Simulation summary

Formula & Space group & System & Method & Remark & Result & experimental value \\
\hline
ordered Sn₀.₂₅Ge₀.₅Si₀.₂₅O₂ & P2/m & biaxial ε∥ = -0.5%, (001) plane & MACE-MPA-0 (machine-learned potential) & - & volume 9.9 Å³ per atom & - \\
Ni₃Fe & R3̄m & -2% axial strain in the [112̄0] direction & MACE-MPA-0 (machine-learned potential) & - & volume 11.1 Å³ per atom & unstrained Ni3Fe (Pm-3m): volume = 11.14 Å³/atom (diffraction) \\
CoCrS₂Br₂ & - & freestanding sheet & PBE & - & lattice constant a 3.471 Å; lattice constant b 4.597 Å; mean distance to the nearest neighbour 2.360 Å; height between the outermost atoms 5.565 Å; shortest distance from S to its first shell of neighbours 2.260 Å; longest distance from S to its first shell of neighbours 2.375 Å & - \\
zinc-blende ZnS & - & biaxial ε∥ = +1%, (111) plane & PET-OMAD-S+D3(BJ) (machine-learned potential) & - & volume 18.9 Å³ per atom & unstrained ZnS (F-43m): volume = 19.09 Å³/atom (diffraction) \\
ordered RbCuCl₁.₅Br₁.₅ & Cm & cell parameters taken from Cs₂Cu₂Cl₃Br₃ & SCAN & - & magnetic moment 0.20 μB per atom & - \\
RuRhCo₂ & P3m1 & biaxial ε∥ = +0.75%, (0001) plane & PBE & - & density of states within about 0.2 eV of the Fermi level 1.052 states/eV per atom; mean Fermi velocity 3.616 10⁵ m/s; spin polarisation near the Fermi level -11.06 %; largest spin moment on one atom 1.774 μB & - \\
Cd₄Zn₂S₃Se₃ & P3m1 & - & HSE06@PBE & - & theoretical smallest direct gap 1.625 eV & - \\
WHfSi₂ & Pmc2₁ & - & SevenNet-0 (machine-learned potential) & without LO-TO splitting & highest zone-center phonon 405 cm⁻¹ & - \\
Pb2GaNbO6 & P4/mmm & - & MACE-MPA-0 (machine-learned potential) & - & volume 13.2 Å³ per atom & - \\
ordered Mg₀.₇₅Zn₀.₂₅Se & R3̄m & - & r²SCAN & doubtful: it includes the strain energy of another functional's geometry & formation energy -1.22 eV per atom & - \\
AsTe & Fm-3m & +2.4% uniaxial strain along [111] & PBE & - & uniaxial stress, positive in tension 0.948 GPa & - \\
Ta₆NbC₇ & R3̄m & 9 GPa & r²SCAN & - & volume 10.9 Å³ per atom & - \\